Simulation summary

Formula  Symmetry  observed  Theory  Remark  Result
trirutile NiTa2O6  -  -  r2SCAN  -  ΔEf -2.69 eV/atom
ErCl3  C2/m  -  r2SCAN  -  volume per atom 31.1 Å³ per atom
Sr5Nb4O15  P-3c1  -  PBEsol  of the electrons alone, at long wavelengths  refractive index 2.22; linear birefringence 0.150
Sr2CaWO6  P21/c  -  rev-vdW-DF2  -  ΔEf -3.01 eV/atom
KSb  P21/c  volume = 37.39 Å³/atom (diffraction)  r2SCAN  -  volume per atom 38.6 Å³ per atom
beta-PbF2  -  zone-centre LO phonon = 340 cm⁻¹ (fluorite, 100 K)  HSEsol  -  NAC-corrected ω_max at Γ 334 cm^-1; LO(Γ) frequency 334 cm^-1
Pb3Bi(PO4)3  Cc  -  B3LYP  -  ΔEf -2.04 eV/atom
D023 ZrAl3  I4/mmm  formation enthalpy = -206.4 kJ/mol (D023 tetragonal (tI16), 298 K, solution calorimetry in liquid Al)  r²SCAN0  -  ΔEf -0.59 eV/atom